First-principles data

At the hybrid DFT (HSE06) level, Sn5F12 (space group P21/c) shows a calculated least direct gap of 4.65 eV, a calculated band gap with spin-orbit coupling of 4.58 eV and a calculated least direct gap with spin-orbit coupling of 4.64 eV.

At the hybrid DFT (HSE06) level, RbHBrCl (space group Cm) shows a calculated least direct gap of 5.89 eV, a calculated band gap with spin-orbit coupling of 5.75 eV and a calculated least direct gap with spin-orbit coupling of 5.77 eV.

According to hybrid DFT (HSE06), MgZrO3 (space group R-3) has a calculated least direct gap of 6.25 eV and a calculated band gap with spin-orbit coupling of 6.23 eV.

According to GW (G₀W₀@HSE06), AgAuS2 (space group C2/m) has a calculated least direct gap of 1.38 eV, a quasiparticle weight at valence top of 0.77 and a quasiparticle weight at conduction bottom of 0.78.

According to hybrid DFT (HSE06), K2MnTe2 (space group Ibam) has a calculated least direct gap of 3.43 eV and a calculated band gap with spin-orbit coupling of 3.15 eV.

According to r2SCAN+rVV10, Li2BaTcCl8 (space group P-1) has a calculated least direct gap of 1.91 eV.

According to hybrid DFT (HSE06), NaLiBa2H6 (space group Fm-3m) has a calculated least direct gap of 3.15 eV and a calculated band gap with spin-orbit coupling of 3.15 eV.

At the hybrid DFT (HSE06) level, AgGeSbO5 (space group C2/c) shows a calculated least direct gap of 2.18 eV, a calculated band gap with spin-orbit coupling of 2.05 eV and a calculated least direct gap with spin-orbit coupling of 2.12 eV.

At the hybrid DFT (HSE06) level, KEr2CuS4 (space group Cmcm) (remark: 4f levels left out) shows a calculated least direct gap of 2.11 eV.

According to hybrid DFT (HSE06), Rb2WSCl5 (space group I4mm) has a calculated least direct gap of 2.06 eV.

At the GW (G₀W₀@r2SCAN) level, Ti2Ru3Sb2 (space group R3m) shows a calculated least direct gap of 1.09 eV, a quasiparticle weight at valence top of 0.74, a quasiparticle weight at conduction bottom of 0.70, a calculated band gap with spin-orbit coupling of 0.71 eV and a calculated least direct gap with spin-orbit coupling of 1.07 eV.

At the DFT (r2SCAN) level, LaBiSnO6 (space group P-31c) shows a calculated least direct gap of 2.77 eV and a calculated band gap with spin-orbit coupling of 2.63 eV.

At the hybrid DFT (HSE06) level, Ca2CeS4 (space group Pbam) shows a calculated least direct gap of 2.36 eV, a calculated band gap with spin-orbit coupling of 2.14 eV and a calculated least direct gap with spin-orbit coupling of 2.29 eV.

According to hybrid DFT (HSE06), Cs3OsN3 (space group P63/m) has a calculated least direct gap of 3.21 eV, a calculated band gap with spin-orbit coupling of 3.19 eV and a calculated least direct gap with spin-orbit coupling of 3.19 eV.

At the hybrid DFT (HSE06) level, CsFeCrCl6 (space group C2) shows a calculated least direct gap of 2.72 eV.

At the hybrid DFT (HSE06) level, K2UO2S2 (space group C2/m) shows a calculated least direct gap of 2.71 eV, a calculated band gap with spin-orbit coupling of 2.33 eV and a calculated least direct gap with spin-orbit coupling of 2.37 eV.

According to hybrid DFT (HSE06), BaZnPuO5 (space group C2/c) has a calculated least direct gap of 2.47 eV.

According to hybrid DFT (HSE06), monoclinic Na4P4O12·4H2O has a calculated least direct gap of 7.19 eV and a calculated band gap with spin-orbit coupling of 7.19 eV.

According to hybrid DFT (HSE06), SrPa2N4 (space group Cmcm) has a calculated least direct gap of 1.84 eV, a calculated band gap with spin-orbit coupling of 1.65 eV and a calculated least direct gap with spin-orbit coupling of 1.65 eV.

According to hybrid DFT (HSE06), Cd2(C4O4)(OH)2 (space group Pbca) has a calculated least direct gap of 3.70 eV and a calculated band gap with spin-orbit coupling of 3.54 eV.

At the hybrid DFT (HSE06) level, Sc4O4S3 (space group Amm2) shows a calculated least direct gap of 2.59 eV and a calculated band gap with spin-orbit coupling of 2.59 eV.

At the hybrid DFT (HSE06) level, Rb4MgAs2 (space group R-3m) shows a calculated least direct gap of 1.09 eV and a calculated band gap with spin-orbit coupling of 0.91 eV.

At the r2SCAN+rVV10 level, Cs2Ce2NpS6 (space group C2/m) shows a calculated least direct gap of 0.17 eV and a calculated band gap with spin-orbit coupling of 0.10 eV.

According to hybrid DFT (HSE06), K3NaU2Te6 (space group C2/m) has a calculated least direct gap of 1.90 eV.

At the DFT (r2SCAN) level, Ag2V2O7 (space group C2/m) shows a calculated least direct gap of 0.38 eV.

According to hybrid DFT (HSE06), CuNbO3 (space group C2/m) has a calculated least direct gap of 2.25 eV and a calculated band gap with spin-orbit coupling of 2.20 eV. Experiment gives it a smallest direct gap of 2.09 eV (powder, diffuse reflectance) and a band gap of 2.0 eV (monoclinic).

According to r2SCAN+rVV10, C10H17N3O4 (space group P21) has a calculated least direct gap of 5.02 eV.

At the hybrid DFT (HSE06) level, Li3NbO4 (space group C2/m) shows a calculated least direct gap of 3.92 eV and a calculated band gap with spin-orbit coupling of 3.85 eV.

At the hybrid DFT (HSE06) level, Co2S3 (space group Pbcn) shows a calculated least direct gap of 0.80 eV, a calculated band gap with spin-orbit coupling of 0.78 eV and a calculated least direct gap with spin-orbit coupling of 0.78 eV.

At the hybrid DFT (HSE06) level, CsGdW2O8 (space group P-3m1) shows a calculated least direct gap of 6.21 eV and a calculated band gap with spin-orbit coupling of 6.02 eV.

At the hybrid DFT (HSE06) level, Cs2AgF4 (space group Cmce) shows a calculated least direct gap of 2.88 eV.

According to hybrid DFT (HSE06), CaSi (space group P212121) has a calculated least direct gap of 1.01 eV and a calculated band gap with spin-orbit coupling of 0.82 eV.